crystal  space group  functional  cell volume per atom [Å3/atom]  experimental value
cubic CaHg2TiF6  Fm-3m  r²SCAN+rVV10  16  -
La3CuGeS7  P63  r2SCAN meta-GGA  23  volume = 22.41 Å³/atom (296 K, diffraction)
orthorhombic Ga3SbSe2Br2  Imm2  r2SCAN meta-GGA  30  -
tetragonal KCo2As2  I4/mmm  r2SCAN meta-GGA  19  -
hexagonal BaAlGe  P6_3/mmc  rev-vdW-DF2  28  -
Tl2BeF4  P3  vdW-DF-cx  18  Tl2BeF4 (Pnma): volume = 16.79 Å³/atom (200 K, diffraction)
hexagonal RbAu3  P6/mmm  r2SCAN meta-GGA  30  -
monoclinic Ca2HoTaO6  P2_1/c  r2SCAN meta-GGA  13  -
skutterudite CeOs4P12  -  r2SCAN meta-GGA  16  -
rhombohedral Hf2CN  R-3m  r2SCAN meta-GGA  12  -
monoclinic TaPdPt2  P2_1/m  r2SCAN meta-GGA  15  -
rhombohedral KNaB2O4  R-3  r2SCAN meta-GGA  13  -